Computed values

compound & symmetry & system & functional & remark & result & experiment \\
\hline
NiCuSb$_2$ & P$\bar{3}$m1 & (11$\bar{2}$0) in-plane biaxial strain of -2% & DFT (PBEsol) & - & minimum optical phonon frequency ω$_{min}$ at the Γ point (imaginary modes negative) 114.9 cm⁻¹ & - \\
AgIn$_2$AsS$_2$ & I$\bar{4}$m2 & - & DFT (PBEsol) & - & bulk modulus K 60 GPa & - \\
MnAsSe$_4$ & P$\bar{1}$ & - & HSE06 hybrid DFT & - & computed band-gap energy 0.00 eV & - \\
NaRhS2 & R-3m & - & r2SCAN+D3(BJ)-ATM & without LO-TO splitting & highest Γ-point phonon frequency 331 cm⁻¹ & - \\
1T-NbTe$_2$ & - & under uniaxial strain of +1.5% in the [11$\bar{2}$0] direction & HSE06+D3(BJ) & - & V/N 24.1 Å³ per atom & unstrained NbTe2 (C2/m): volume = 26.20 Å³/atom (diffraction) \\
1T-TaSe$_2$ & - & under uniaxial strain of -1.6% in the [11$\bar{2}$0] direction & r2SCAN+D3(BJ) & - & ⟨ε$_⊥$⟩ 0.324 % & - \\
ScCuRhSi$_2$ & I$\bar{4}$m2 & - & AM05 & - & formation energy -0.78 eV per atom & - \\
Y$_4$Se$_3$O$_4$ & Amm2 & fixed La$_4$Se$_3$O$_4$ cell & HSE06 hybrid DFT & - & mean NN distance 2.425 Å; mean Y-site bond distance (CN = 4) 2.332 Å & - \\
Cd$_4$SnSe$_3$Te$_2$ & R3m & - & r2SCAN meta-GGA & - & V/N 25.8 Å³ per atom & - \\
CaYC$_4$ & Cmmm & under uniaxial strain of +2% in the [001] direction & r2SCAN meta-GGA & - & V/N 14.8 Å³ per atom & - \\
Ca$_2$BN$_2$H & R$\bar{3}$m & - & HSE06 hybrid DFT & - & calculated density 2.111 g cm⁻³; mean NN distance 1.901 Å; lattice constant a 3.766 Å; c lattice constant 23.06 Å; mean Ca-site bond distance (CN = 3) 2.327 Å & Ca2BN2H (orthorhombic, Pnma): density = 2.365 g/cm³ (calculated from X-ray cell) \\
CoPt$_3$Si$_8$ & Pm$\bar{3}$m & - & DFT (PBEsol) & - & DOS within ~0.4 eV of E$_F$ 0.193 states/eV per atom; highest Gamma-point phonon wavenumber of the calculated cell 429.0 cm⁻¹; mixing enthalpy with respect to Fm$\bar{3}$m CoSi$_2$ and Fm$\bar{3}$m PtSi$_2$ -11.16 meV atom⁻¹ & - \\
rock-salt NbC & - & under uniaxial strain of +2.25% in the [111] direction, other dimensions fixed & DFT (PBEsol) & - & minimum optical phonon frequency ω$_{min}$ at the Γ point (imaginary modes negative) 515.7 cm⁻¹ & - \\
CsCaTlF$_4$ & I4mm & - & HSE06 hybrid DFT & - & V/N 21.0 Å³ per atom & - \\
AlWN3 & P21/m & - & PET-MAD-S 1.6 (machine-learned potential) & - & V/N 13.1 Å³ per atom & - \\
Ag2CoSnS4 & I-42m & -0.8% biaxial strain in the (100) plane & r2SCAN meta-GGA & - & V/N 22.4 Å³ per atom & - \\
CdHgO2 & P4/mmm & - & DFT-LDA & - & V/N 13.1 Å³ per atom & CdHgO2 (C2/m): volume = 15.04 Å³/atom (diffraction) \\
Ca$_3$PtO$_4$ & I4/mmm & - & DFT-LDA & doubtful: it includes the strain energy of another functional's geometry & formation energy -2.72 eV per atom & - \\
Rh$_4$As$_4$Se$_3$S & R3 & - & HSE06 hybrid DFT & - & V/N 17.1 Å³ per atom & - \\
Hg$_3$Zn$_5$S$_5$Se$_3$ & P3m1 & (0001) in-plane biaxial strain of -2.4% & r2SCAN meta-GGA & - & lattice constant a 3.893 Å; c lattice constant 27.16 Å; calculated density 6.176 g cm⁻³; mean NN distance 2.397 Å; minimum first-shell coordination distance d$_{min}$ of Se 2.425 Å; maximum first-shell Se–neighbour separation r$_{max}$ 2.621 Å & - \\
Sn$_8$PbGe & P4/m & - & DFT (PBEsol) & - & computed band-gap energy 0.00 eV & - \\
ScPbO$_2$Cl & I4mm & - & DFT (PBEsol) & - & direction-averaged hole mass m$_h$ (harmonic mean) 1.325 m_0 & - \\
Au$_2$ZnSiTe$_4$ & I$\bar{4}$2m & - & DFT (PBEsol) & - & V/N 28.8 Å³ per atom & - \\
ordered Lu$_2$Se$_{1.5}$S$_{1.5}$ & Pmc2$_1$ & - & HSE06 hybrid DFT & - & computed E$_g$^dir 1.568 eV & - \\
MgCd$_2$ZnSTe$_3$ & Amm2 & - & r2SCAN meta-GGA & - & minimum optical phonon frequency ω$_{min}$ at the Γ point (imaginary modes negative) 31.19 cm⁻¹ & - \\
ZrAs$_2$O$_6$F$_2$ & P$\bar{3}$m1 & - & r2SCAN+D3(BJ) & - & V/N 14.8 Å³ per atom & - \\
InGaN2 & P-4m2 & -1% biaxial strain in the (100) plane & r2SCAN meta-GGA & - & computed E$_g$^dir 0.655 eV & In0.5Ga0.5N (alloy, wurtzite, P63mc): band gap = 1.75 eV (film, 295 K, optical absorption) \\
PbCdSn2Se4 & P2/m & -0.75% uniaxial strain along [100] & DFT (PBEsol) & without LO-TO splitting & highest Γ-point phonon frequency 152 cm⁻¹ & - \\
MgScAuPt & P4mm & - & TM & - & computed band-gap energy 0.00 eV & - \\
Hf$_{3}$SrBaO$_{8}$ & Cm & - & DFT (PBEsol) & - & computed band-gap energy 4.13 eV & - \\
Ta$_4$W$_2$Ti$_3$ & P$\bar{3}$m1 & - & EAM (force field) & - & minimum optical phonon frequency ω$_{min}$ at the Γ point (imaginary modes negative) 69.69 cm⁻¹ & - \\
AgBiW2O8 & I-4 & - & r2SCAN meta-GGA & without LO-TO splitting & highest Γ-point phonon frequency 906 cm⁻¹ & - \\